{"formula": "Zn8Se3Te5", "sg": "No. 8", "xc": "hybrid DFT (HSE06)", "computed maximum bandgap in the neighbourhood of the Fermi energy [eV]": 1.718, "computed electronic gap between occupied and empty levels [eV]": 1.718}
{"formula": "silver indium ditelluride", "sg": "No. 115", "case": "neutral Te vacancy (V_Te), supercell of 32 atoms", "xc": "r2SCAN+D4", "computed maximum bandgap in the neighbourhood of the Fermi energy [eV]": 0.389, "computed electronic gap between occupied and empty levels [eV]": 0.389, "measured": "undoped AgInTe2 (I-42d): band gap 1.03 eV"}
{"formula": "scheelite-type BaWO4", "sg": "I41/a", "case": "Pb substituting for W, 12.5% Pb", "xc": "DSH", "remark": "doubtful", "computed maximum bandgap in the neighbourhood of the Fermi energy [eV]": 3.934}
{"formula": "BaI2O6", "sg": "No. 15", "case": "La-on-Ba substitution (La_Ba), 1 of 4 replaced", "xc": "DFT (r2SCAN)", "computed maximum bandgap in the neighbourhood of the Fermi energy [eV]": 3.683, "computed electronic gap between occupied and empty levels [eV]": 0.000}